First-principles data

trigonal S3Se3Sn2Ti [P3m1, no. 156], (0001) biaxial strain, ε = -1.5%; PBE+D3(BJ); volume per atom 22.2 A^3/atom
tetragonal La2Ni2In intermetallic [P4/mbm, no. 127]; GGA-PBEsol; volume per atom 21.6 A^3/atom
cubic MgZnAl4O8 (magnesium zinc aluminum oxide) [F-43m, no. 216]; GGA-PBE; volume per atom 9.7 A^3/atom
rhombohedral MnSeTeZn [R-3m, no. 166], FM spin arrangement; GGA-PBEsol (remark: doubtful); volume per atom 20.9 A^3/atom
monoclinic hafnium dioxide [P21/c, no. 14]; r²SCAN+D3(BJ)-ATM; volume per atom 11.5 A^3/atom [expt.: volume 11.53 Å³/atom (diffraction)]
monoclinic YScN2 (yttrium scandium nitride) [Cm, no. 8]; PET-OMat-S (machine-learned potential); volume per atom 13.2 A^3/atom
monoclinic CdHg3SeTe4Zn [Cm, no. 8], (010) biaxial strain, ε = +2.4%; AM05; volume per atom 33.6 A^3/atom
cubic lead titanium oxide [Pm-3m, no. 221], relaxed from Pmmm; GGA-PBE; volume per atom 12.4 A^3/atom [expt.: PbTiO3 (P4mm): volume 12.68 Å³/atom (298 K, diffraction)]
tetragonal NiCuAl2 intermetallic [P4/mmm, no. 123], (001) biaxial strain, ε = +1.2%; PW91; volume per atom 12.9 A^3/atom
hexagonal Ag3As2Ca3P [P-6, no. 174], (0001) biaxial strain, ε = -1.2%; r²SCAN+D3(BJ)-ATM; volume per atom 20.2 A^3/atom
trigonal PtSnTa2Se8 (platinum tin tantalum selenide) [P3m1, no. 156]; rev-vdW-DF2; volume per atom 23.1 A^3/atom
trigonal copper indium oxide [P3m1, no. 156], uniaxial [0001] strain of +2%; PBE+D3(BJ); volume per atom 14.3 A^3/atom [expt.: unstrained CuInO2 (R-3m): volume 13.60 Å³/atom (diffraction)]
orthorhombic molybdenum(IV) telluride [Pnnm, no. 58]; PET-OMat-S (machine-learned potential); volume per atom 24.3 A^3/atom [expt.: MoTe2 (P63/mmc): volume 24.96 Å³/atom (diffraction)]
mitrofanovite Pt3Te4 [R-3m], -0.8% biaxial strain in the (0001) plane; LDA; volume per atom 22.8 A^3/atom [expt.: unstrained Pt3Te4 (R-3m): volume 23.21 Å³/atom (diffraction)]
hexagonal MoCrS4 (molybdenum chromium sulfide) [P-6m2, no. 187]; LDA; volume per atom 16.0 A^3/atom
TaCrP2 [P3m1]; MACE-MPA-0 (machine-learned potential); volume per atom 17.6 A^3/atom